DFT results

r²SCAN run on Ge2Sn4Se5Te in P3m1 finished: density = 5.791 g/cm3, mean nearest-neighbour distance = 2.813 Å, unit-cell edge length a = 4.169 Å, cell length c = 21.77 Å, mean bond length between the Ge site and its 6 nearest neighbours = 2.951 Å
PBEsol run on Mg2Sc2Cu in I4/mmm, -1.5% uniaxial strain along [100], other dimensions held finished: wavenumber of the lowest-lying optical phonon at the Brillouin zone centre (negative if imaginary) = 125.1 cm^-1
PET-OMat-S (machine-learned potential) run on LuMgTi4Co6 in I4/mmm finished: incompressibility = 131 GPa
PET-OMat-S (machine-learned potential) run on trigonal lithium indium telluride (LiInTe2) in P-3m1, -0.75% uniaxial strain along [11-20] finished: volume per atom = 27.9 Å3/atom
r²SCAN run on monoclinic GaIn5As2Sb4 in C2, +4.5% biaxial strain in the (001) plane, other dimensions held finished: elastic strain energy = 41.38 meV/atom, mean in-plane normal stress in the tension-positive convention = 4.186 GPa
PBEsol run on cubic ordered Mg0.25Zn0.75Se in P-43m finished: second-order elastic constant C44 = 32.87 GPa, Poisson's ratio νH in the Hill approximation = 0.326, longitudinal sound velocity vl (polycrystalline) = 4.398 km s⁻¹, S-wave velocity of the polycrystalline material = 2.235 km s⁻¹, elastic-constant Debye temperature TD = 261.0 K
PBEsol run on triclinic cesium tribromide (CsBr3) in P-1 finished: ΔHf = -1.13 eV atom⁻¹ [experiment: CsBr3 (Pnma): formation enthalpy = -432.6 kJ/mol (298.15 K, National Bureau of Standards evaluation of measurements)]
HSE06 run on hexagonal BeNaSb in P-6m2 finished: wavenumber of the lowest-lying optical phonon at the Brillouin zone centre (negative if imaginary) = 100.4 cm^-1
r2SCAN-L run on orthorhombic Ni2Ta in Immm finished: volume per atom = 13.1 Å3/atom [experiment: Ni2Ta (I4/mmm): volume = 13.11 Å³/atom (diffraction)]
r2SCAN+rVV10 run on monoclinic niobium pentoxide (Nb2O5) in C2/m, -0.8% uniaxial strain along [100] (remark: doubtful: it relaxed to a cell whose proportions differ from the given one's by over 8%) finished: elastic strain energy = 0.162 meV/atom, uniaxial stress (tension positive) = -0.405 GPa
PBEsol run on monoclinic Ti4S3O3 in C2 finished: ΔHf = -2.09 eV atom⁻¹
r²SCAN run on monoclinic ordered LuTa0.5Nb0.5Se4 in C2 finished: volume per atom = 24.2 Å3/atom
HSE06 run on orthorhombic barium platinate (BaPtO3) in Cmcm finished: volume per atom = 13.5 Å3/atom
revTPSS run on omega-zirconium in P6/mmm finished: volume per atom = 22.6 Å3/atom [experiment: Zr (Im-3m): volume = 23.72 Å³/atom (diffraction)]
M11 run on orthorhombic ordered RbAuSe1.5S0.5 in Amm2 finished: calculated minimum vertical band gap = 6.212 eV
SCAN+rVV10 run on rhombohedral Zn4Mg3S5Se2 in R3m (remark: doubtful: the cell isn't fully relaxed) finished: ΔHf = -1.17 eV atom⁻¹